Simulation summary

cubic MgRu2Sn intermetallic (Fm-3m) by a learned potential, on a structure that the potential relaxed and DFT didn't => V_MLIP (MLIP-relaxed geometry, not DFT-relaxed) 15.36 Å^3/atom, MLIP formation energy (MLIP-relaxed structure, no DFT relaxation) -0.158 eV atom⁻¹, MLIP energy above competing phases (MLIP-relaxed structure, no DFT relaxation) 9 meV atom⁻¹
SrLu2Al2O7 (I4/mmm) by the Bethe-Salpeter equation (on r2SCAN's bands) => Eb^BSE (lowest singlet exciton) 0.637 eV, energy of the first non-dark singlet exciton relative to the lowest singlet 46 meV, E(S1) − E(T1) 33.6 meV
wurtz-kesterite SnZnLi2S4 by r2SCANh => theoretical smallest direct band-gap energy Eg,dir 3.41 eV, theoretical SOC-corrected band gap 3.40 eV, ρ_calc 3.17 g/cm3, formation energy with respect to competing phases -19 meV atom⁻¹ [experiment: band gap 2.87 eV (powder, diffuse reflectance); SnZnLi2S4 (phase not stated): density 3.173 g/cm³ (calculated from X-ray cell)]
monoclinic IrKBr2F4 (C2/c) by r²SCAN => volume 21.1 Å^3/atom
Tl3PS4 (C2/m) by r2SCAN+rVV10 => ρ_calc 6.21 g/cm3, formation energy with respect to competing phases 14 meV atom⁻¹, atomization energy per atom 3.36 eV atom⁻¹ [experiment: Tl3PS4 (K3PS4 type, Pnma): density 6.04 g/cm³ (X-ray density, X-ray diffraction)]
cubic NaBH4 (F-43m) by GGA-PBE => K0 15 GPa [experiment: NaBH4 (Fm-3m): bulk modulus 15 GPa]
orthorhombic YMnGa intermetallic (Imma) by r²SCAN => ρ_calc 6.04 g/cm3, formation energy with respect to competing phases 57 meV atom⁻¹, atomization energy per atom 3.85 eV atom⁻¹, density of states at the Fermi level 0.65 per eV per atom
hexagonal TaPtSi (tantalum platinum silicide) (P-62m) by GGA-PBE => total magnetic moment per atom 0.00 μ_B/atom